{"compound": "wurtzite magnesium telluride(10-10)", "system": "4.0-Å-thick slab", "method": "r2SCAN+D4", "electron affinity [eV]": 2.55}
{"compound": "cadmium(II) chloride (CdCl2)", "space_group": "No. 166", "system": "2D slab, 4-layer slab", "method": "DFT-LDA", "electron affinity [eV]": 4.81}
{"compound": "ordered GaP0.5As0.5(11-20)", "space_group": "No. 156", "system": "7.8-Å-thick slab", "method": "PBE+D4", "electron affinity [eV]": 3.69}
{"compound": "pyrite-type stannic oxide(001)", "system": "5.2-Å-thick slab", "method": "GGA-PBEsol", "electron affinity [eV]": 6.53, "observed": "SnO2 (P42/mnm): electron affinity 5 eV"}
{"compound": "MoSTe", "system": "2D slab", "method": "revPBE", "remark": "doubtful", "electron affinity [eV]": 3.22}
{"compound": "WMoSSe3", "space_group": "Pmn21", "system": "sheet, 2 layers", "method": "r2SCAN+D3(BJ)", "remark": "doubtful", "electron affinity [eV]": 3.80}
{"compound": "ordered SnS1.5Se0.5", "space_group": "No. 26", "system": "2D slab, 2-layer slab", "method": "PBE0@PBE", "remark": "doubtful", "electron affinity [eV]": 4.72}
{"compound": "HfZrO4", "space_group": "P21/m", "system": "(010) surface, 7.2 Å film", "method": "GGA-PBE", "electron affinity [eV]": 2.31}
{"compound": "CaMoO4", "system": "(001) film, about 8 Å thick, with S for the outermost O", "method": "GGA-PBEsol", "electron affinity [eV]": 4.86}
{"compound": "alpha-GeSe", "space_group": "Pnma", "system": "sheet, 4 layers", "method": "rev-vdW-DF2", "electron affinity [eV]": 3.92, "observed": "GeSe (Pnma): electron affinity 4.27 eV (ionisation energy less the band gap)"}
{"compound": "wurtzite-derived zinc silicon nitride(100)", "system": "10.5-Å-thick slab", "method": "GGA-PBEsol", "electron affinity [eV]": 3.56}
{"compound": "GeBiSbTe4", "space_group": "No. 160", "system": "2D slab, 1 ML", "method": "HSE06 hybrid DFT", "remark": "doubtful", "electron affinity [eV]": 4.84}
{"compound": "Sn3HfSe8", "system": "2D slab", "method": "GGA-PBE", "electron affinity [eV]": 5.65}
{"compound": "SnBaS2", "system": "film, in (010) orientation,, ca. 12 Å thick, outermost barium exchanged for lead", "method": "HSE06@PBE", "electron affinity [eV]": 2.89}
{"compound": "rock salt strontia(110)", "system": "9.1-Å-thick slab", "method": "GGA-PBEsol", "electron affinity [eV]": 1.41, "observed": "SrO (Fm-3m): electron affinity 1 eV"}
{"compound": "zirconium diselenide (ZrSe2)", "system": "2D slab", "method": "HSE06 hybrid DFT", "electron affinity [eV]": 4.95}
{"compound": "ordered Sb2Se0.5S0.5Te2", "system": "2D slab", "method": "HSE06 hybrid DFT", "remark": "doubtful", "electron affinity [eV]": 4.60}
{"compound": "quartz-type germania(0001)", "system": "5.6-Å-thick slab", "method": "GGA-PBEsol", "electron affinity [eV]": 5.80}
{"compound": "SnSSe", "space_group": "P21/m", "system": "sheet, 2 layers", "method": "r2SCAN+rVV10", "electron affinity [eV]": 5.27}
{"compound": "ordered Ga0.5Al0.5As0.5Sb0.5(11-20)", "space_group": "No. 156", "system": "8.3-Å-thick slab", "method": "GGA-PBE", "electron affinity [eV]": 3.98}
{"compound": "lead(IV) sulfide (PbS2)", "space_group": "No. 140", "system": "(100) facet, 6.1-Å-thick slab", "method": "GGA-PBEsol", "electron affinity [eV]": 4.77}
{"compound": "strontium hydride (SrH2)", "space_group": "No. 225", "system": "(111) facet, 10.2-Å-thick slab", "method": "PBE+D4", "electron affinity [eV]": 2.51}
{"compound": "alpha-magnesium dichloride", "space_group": "No. 166", "system": "2D slab, 4-layer slab", "method": "r2SCAN meta-GGA", "electron affinity [eV]": 1.89}
{"compound": "zinc blende ZnS(110)", "space_group": "No. 216", "system": "7.6-Å-thick slab", "method": "GGA-PBEsol", "electron affinity [eV]": 3.60, "observed": "electron affinity 3.8 eV ((110) face, photoemission ionisation energy minus band gap)"}